DFT results

Q: What does LDA give for rhombohedral Ti5Si(10-10) [R32, #155] (7.2 Å slab)?
A: The work function φ is 3.41 eV.

Task: estimate the PBEsol result for orthorhombic Au2Cu(0 1 0) [Pnma, #62] (6.0 Å slab).
Answer: work function φ 5.10 eV

Q: What does LDA give for tetragonal Zr2NbAg(1 1 0) [P4/mmm, #123] (9.6 Å slab)?
A: The work function φ is 3.72 eV.

Q: What does vdW-DF-cx give for orthorhombic Ti2Ru(0 1 0) [Cmcm, #63] (19.8 Å slab)?
A: The work function φ is 4.55 eV.

Q: What does LDA give for L12 ScRh3(3 1 1) (7.0 Å slab)?
A: The work function φ is 4.14 eV.

Task: estimate the HISS result for rhombohedral V2CS(11-20) [R-3m, #166] (9.1 Å slab) (remark: doubtful: this k-mesh is coarse for a metal).
Answer: work function φ 4.25 eV

Task: estimate the r2SCAN+SOC result for the (010) surface of WMo [Amm2] (6.7 Å film).
Answer: work function φ 4.81 eV

Task: estimate the HSE06 result for rhombohedral Sc2In2S(11-20) [R-3m, #166] (8.7 Å slab).
Answer: work function φ 3.06 eV

Q: What does r2SCAN+rVV10 give for rhombohedral CaMgSc2Zn4(10-10) [R-3m, #166] (6.8 Å slab)?
A: The work function φ is 3.45 eV.

Q: What does mBEEF give for the (001) surface of Pt8Sn [I4/mmm] (7.9 Å film)?
A: The work function φ is 5.57 eV.

Q: What does HISS+SOC give for a (010) film of IrRh2In3 (about 13 Å thick ({110} on the underlying cubic axes), with Ga for the outermost In)?
A: The work function φ is 4.73 eV.

Q: What does v2-sregTM give for tetragonal Mg2Pt4Pd2B(1 0 1) [I4/mmm, #139] (9.3 Å slab)?
A: The work function φ is 5.04 eV.

Q: What does PBEsol give for a (100) film of WB (about 10 Å thick)?
A: The work function φ is 4.84 eV.

Task: estimate the r2SCAN result for tetragonal Ir2AuSi2(1 0 1) [I4/mmm, #139] (3.5 Å slab).
Answer: work function φ 4.45 eV

Task: estimate the PBEsol result for tetragonal NdRu2Ge2(1 0 0) [I4/mmm, #139] (8.4 Å slab).
Answer: work function φ 4.34 eV

Experimentally, PdSe2 (puckered pentagonal layered, Pbca) has a work function of 4.88 eV (film, 20 layers, Kelvin probe force microscopy).
Task: estimate the r2SCAN+rVV10 result for the (11-20) surface of 1T-PdSe2 [P-3m1] (7.5 Å film).
Answer: work function φ 4.86 eV

Q: What does PBEsol give for the (110) surface of RuNi4Ga5 [P4/mmm] (6.2 Å film)?
A: The work function φ is 4.82 eV.

Task: estimate the PBEsol result for orthorhombic NbFeGe(0 1 0) [Pnma, #62] (7.6 Å slab).
Answer: work function φ 4.61 eV

Q: What does r2SCAN give for orthorhombic BaNiSi(0 0 1) [Cmce, #64] (11.3 Å slab)?
A: The work function φ is 3.81 eV.

Q: What does r2SCAN give for hexagonal Y3NiGa3Sn2(10-10) [P-62m, #189] (18.7 Å slab)?
A: The work function φ is 3.44 eV.

Q: What does r2SCAN give for tetragonal TaRh2Ni(1 0 0) [I4/mmm, #139] (3.9 Å slab)?
A: The work function φ is 4.64 eV.

Task: estimate the r2SCAN+SOC result for tetragonal Ba4Mg5La(1 1 0) [P4/mmm, #123] (8.9 Å slab).
Answer: work function φ 2.64 eV

Q: What does r2SCAN give for a (11-20)-oriented slab of YNi2Ga (ca. 12 Å thick, in the ordered crystal's own setting, outermost Ga sites occupied by Sn)?
A: The work function φ is 4.34 eV.

Q: What does PBEsol give for rhombohedral Zr2S3(11-20) [R-3, #148] (6.1 Å slab)?
A: The work function φ is 4.39 eV.